Task: estimate the DFT-r2SCAN result for NaAlPH (space group P3m1).
Answer: bulk modulus 41 GPa

Task: estimate the r²SCAN+rVV10 result for SiNF (space group Pmn21, No. 31).
Answer: bulk modulus 82 GPa

Task: estimate the DFT-r2SCAN result for zircon-type scandium vanadate.
Answer: bulk modulus 165 GPa
Measurements on it find a bulk modulus of 178 GPa (zircon, 300 K, high-pressure powder XRD).

Task: estimate the DFT-r2SCAN result for double perovskite Sr2YSbO6.
Answer: bulk modulus 145 GPa